Computed values

GGA-PBEsol predicts that a two-dimensional (2D) nanosheet of ordered MoSe$_{0.5}$Te$_{1.5}$ (remark: doubtful) has an ionization potential of 5.1 eV. PET-MAD-S 1.6 (machine-learned potential) predicts that the scandium gallium phosphide Sc$_{3}$GaP$_{4}$ (Cm) has a lowest optical phonon at the zone centre (negative if imaginary) of 53.04 cm⁻¹. optB88-vdW predicts that the Ca-Ga compound CaGa$_{2}$ (P6$_{3}$/mmc) ((0001) biaxial strain, ε$_{∥}$ = +2%, ε$_{⊥}$ = 0) has a density of states within about 0.2 eV of the Fermi level of 0.138 states/eV per atom. DFT-LDA gives ordered Si$_{0.5}$Ge$_{0.5}$O$_{2}$ (P6$_{3}$mc) (remark: doubtful: it includes the strain energy of another functional's geometry) an energy of formation of -2.4 eV per atom. MACE-MPA-0 (machine-learned potential) predicts that the hafnium titanium aluminum carbide HfTi$_{3}$Al$_{2}$C$_{2}$ (P3m1) has a bulk modulus of 134 GPa. GGA-PBEsol predicts that the tantalum sulfide Ta$_{2}$S$_{5}$ (Pmmn) (remark: without LO-TO splitting) has a top optical phonon of 522 cm⁻¹. DFT-LDA gives a two-dimensional (2D) nanosheet of vanadium niobium sulfide VNbS$_{4}$ a net moment of 0.0 μB per atom. PBE0@PBE gives a two-dimensional (2D) nanosheet of CdSeMoO$_{6}$ an electron affinity of 4.3 eV. GGA-PBEsol predicts that hcp Ti (strained +5.4% in shear between [0001] and [1$\bar{1}$00]) (remark: doubtful: differences from other cells or methods may come from unequal k-meshes, smearings or other settings; without LO-TO splitting) has a top optical phonon of 197 cm⁻¹. GGA-PBE gives the zirconium titanium nitride Zr$_{2}$TiN$_{3}$ (C2/m) a lattice constant a of 16.49 Å, a lattice constant b of 3.179 Å, a lattice constant c of 5.498 Å, a density of 6.651 g/cm³, a mean distance to the nearest neighbour of 2.214 Å and a β of the conventional cell of 109.3 °. GGA-PBEsol predicts that the barium zirconium titanium oxide Ba$_{2}$ZrTiO$_{6}$ (P4/mmm) has a volume of 14 Å³ per atom. MACE-MPA-0 (machine-learned potential) predicts that rock-salt MgSe (Fm-3m) has a volume of 21 Å³ per atom. r²SCAN gives the cadmium mercury zinc sulfide CdHgZn$_{2}$S$_{4}$ (Cm) an energy of formation of -0.7 eV per atom. GGA-PBEsol gives Zn$_{4}$SnSiO$_{8}$ (C2/m) a volume of 11 Å³ per atom. r²SCAN gives IrRu$_{7}$Ge$_{2}$Si$_{6}$ (Pm) a volume of 14 Å³ per atom. GGA-PBEsol gives the gold cobalt arsenide AuCoAs (P$\bar{6}$2m) (external pressure of 7.5 GPa) a volume of 14 Å³ per atom. GGA-PBE predicts that the copper niobium oxide CuNbO$_{3}$ (R$\bar{3}$c) (+2% equibiaxial strain in (0001)) (remark: doubtful) has a mean in-plane stress, positive in tension of 5.737 GPa. rSCAN predicts that ordered Ge$_{0.25}$Si$_{0.75}$O$_{2}$ (C2/m) has a volume of 8 Å³ per atom. SevenNet-0 (machine-learned potential) predicts that Mg2SnGeO6 (R3) has a volume of 11 Å³ per atom. AM05 predicts that MnP-type CrP (-1.5% equibiaxial strain in (100)) has a density of states within about 0.2 eV of the Fermi level of 0.841 states/eV per atom. MACE-MPA-0 (machine-learned potential) predicts that ZrIn3N4 (Pm-3m) has a bulk modulus of 158 GPa. TPSS gives Hf2SrBaO6 (Fm-3m, #225) (remark: doubtful) a hole mass (harmonic mean over directions) of 1.145 m_e. GGA-PBE gives InGaPAs (Pmm2) (+1.5% equibiaxial strain in (001)) a lattice constant a of 4.173 Å, a lattice constant b of 4.200 Å, a lattice constant c of 5.798 Å, a density of 4.746 g/cm³, a mean distance to the nearest neighbour of 2.501 Å and a shortest distance from In to its first shell of neighbours of 2.584 Å. When NaF (Fm-3m) is measured, the volume is 12.44 Å³/atom (303 K, diffraction). r²SCAN gives NaF (Pm-3m) a volume of 11 Å³ per atom.